DFT results

We ran DFT (r2SCAN) on Ag5Au2 (I4/mmm) (+2% biaxial strain in the (100) plane) (remark: doubtful: the k-mesh, or the interpolation on it, may be too coarse) and found that its density of states within about 0.2 eV of the Fermi level is 0.239 states/eV per atom.
We ran DFT (PBEsol) on Ba2PbZr3O9 (C2, monoclinic) (+3.6% (100) biaxial strain) and found that its volume is 15.3 Å³ per atom.
We ran DFT (r2SCAN) on Ba3CdO4 (Amm2, orthorhombic) and found that its mean electron mass is 0.28 electron masses.
When BaCu3O4 (Cmmm, orthorhombic) (+0.75% strain applied along the [001] axis) is calculated with DFT (r2SCAN), the lattice constant a is 5.514 Å, the lattice constant b is 10.99 Å, the lattice constant c is 3.974 Å, the density is 5.407 g/cm³, the mean distance to the nearest neighbour is 2.034 Å and the shortest distance from Ba to its first shell of neighbours is 2.815 Å. In experiments on BaCu3O4 (Cmmm), a = 5.5, b = 10.98 Å (X-ray diffraction, on the paper's own axes).
When C4H6Cl10Si4 (P-1) (at 2 GPa) is calculated with PET-OMAD-S+D3(BJ) (machine-learned potential) (remark: without LO-TO splitting), the top optical phonon is 3004 cm⁻¹.
We ran hybrid DFT (HSE06) on InBi (P4/nmm, tetragonal) (+2% strain applied along the [110] axis) (remark: doubtful: the k-mesh, or the interpolation on it, may be too coarse) and found that its density of states within about 0.2 eV of the Fermi level is 0.112 states/eV per atom.
We ran PBEsol+D3(BJ) on wurtzite GaAs (P63mc) and found that its mean electron mass is 0.04 electron masses. Experiment gives GaAs (zincblende, F-43m) an electron mass of 0.068 m_e (300 K).
When Sc3Ga (Immm, orthorhombic) is calculated with SevenNet-0 (machine-learned potential), the elastic Debye temperature is 246.2 K.